Zr4In3 (P6/mmm, no. 191) / MS0 / formation energy: -0.41 eV/atom
KAgH3 (I4/mmm, no. 139) / DFT (r2SCAN) / formation energy: -0.04 eV/atom
CsSrBi (P4/nmm, no. 129) / hybrid DFT (HSE06) / cell volume per atom: 50.7 Å^3/atom
NbMoSeTe3 (P3m1, no. 156), +3% isotropic strain within the (0001) plane / r²SCAN+rVV10 (remark: without LO-TO splitting) / highest Γ-point phonon frequency: 275 cm^-1
Cd5Se2Te3 (R3m) / DFT (LDA) / cell volume per atom: 31.1 Å^3/atom
SrLaAg2As2 (P-3m1, no. 164) / hybrid DFT (HSE06) / cell volume per atom: 24.5 Å^3/atom
MgAl2Se4 (P-42m) / r²SCAN-L (remark: doubtful) / harmonic mean of the directional hole effective masses: 0.952 m0
NiAs-type magnesium telluride (P6_3/mmc, no. 194), -1.5% isotropic strain within the (11-20) plane / AM05 / energy relative to the unstrained structure: 3.329 meV per atom / direction-averaged in-plane stress σip (positive for tension): -1.369 GPa
NaBiHf2O6 (Imm2, no. 44) / DFT (PBEsol) / formation energy: -2.68 eV/atom
KMgCuS2 (P2/c, no. 13), [001]–[010] shear strain: +3% / DFT (r2SCAN) / lowest zone-centre optic mode frequency (negative when imaginary): 14.94 cm^-1 / average high-frequency dielectric constant: 4.011 / directionally averaged long-wavelength refractive index: 2.003
aluminum sulfide (Al2S3) (C2/m, no. 12) / GLLB-SC / calculated energy band gap: 4.26 eV; vs lab value: Al2S3 (P61): band gap = 4.1 eV
Ru2AlSi (Fm-3m) / N12-SX / near-Fermi-level density of states (DOS, window half-width ≈ 0.2 eV): 0.251 states/eV per atom / average Fermi velocity: 9.611 10⁵ m/s
AgSnF6 (P-1, no. 2), -1.5% isotropic strain within the (001) plane / PET-OMAD-S (machine-learned potential) / cell volume per atom: 15.0 Å^3/atom; vs lab value: unstrained AgSnF6 (P-1): volume = 14.73 Å³/atom (diffraction)
Ge2S3Se (Pm, no. 6), +1% isotropic strain within the (100) plane / DFT (LDA) / energy relative to the unstrained structure: 2.151 meV per atom / direction-averaged in-plane stress σip (positive for tension): 1.768 GPa
Y2InBiO7 (Ama2) / DFT (r2SCAN) / cell volume per atom: 13.5 Å^3/atom
Re4S4TeSe3 (R3m) / DFT (r2SCAN) / crystal density: 8.710 g cm⁻³ / average nearest-neighbour interatomic distance: 2.438 Å / lattice parameter a: 6.988 Å / lattice constant c: 16.74 Å / mean interatomic distance between tellurium and its 3 nearest neighbouring atoms: 2.778 Å / mean interatomic distance between selenium and its 3 nearest neighbouring atoms: 2.649 Å